Computed values

When unstrained Nb3Sn (Pm-3n) is measured, the volume is 18.49 Å³/atom (diffraction). DFT (r2SCAN) predicts that cubic Nb3Sn ([001] axis strained uniaxially by -0.8%) has a mean atomic volume of 19 Å³/atom.
DFT (PBEsol) gives SnGe (Cmc21) a mean atomic volume of 27 Å³/atom.
DFT (r2SCAN) predicts that trigonal La5YO9 (P3m1, No. 156) has a mean atomic volume of 16 Å³/atom.
When unstrained Co2Si (Pnma) is measured, the volume is 10.89 Å³/atom (diffraction). r2SCAN+rVV10 predicts that cubic Co2Si (Fm-3m, No. 225) (ε_biax = -1% in the (001) plane) has a mean atomic volume of 12 Å³/atom.
PET-OMat-S (machine-learned potential) predicts that ZrRuSe (F-43m) has a mean atomic volume of 19 Å³/atom.
DFT (r2SCAN) gives cubic MgMnCr4Se8 (F-43m, No. 216) a mean atomic volume of 22 Å³/atom.
OFR2 gives tetragonal CuHf2As3 (P-4m2, No. 115) a mean atomic volume of 18 Å³/atom.
hybrid DFT (HSE06) gives Cs2RbTlF4 (P2/m) a mean atomic volume of 25 Å³/atom.
DFT (PBEsol) gives monoclinic CsRbCaThSe4 (P2/m, No. 10) a mean atomic volume of 33 Å³/atom.
DFT-LDA gives cubic Li4Ta3NbO12 (Im-3m, No. 229) a mean atomic volume of 12 Å³/atom.
DFT (PBEsol) gives Ba2RuZnN (P4/mmm) a mean atomic volume of 24 Å³/atom.
DFT (PBEsol) gives monoclinic Y3Zn2Al (C2/m, No. 12) a mean atomic volume of 22 Å³/atom.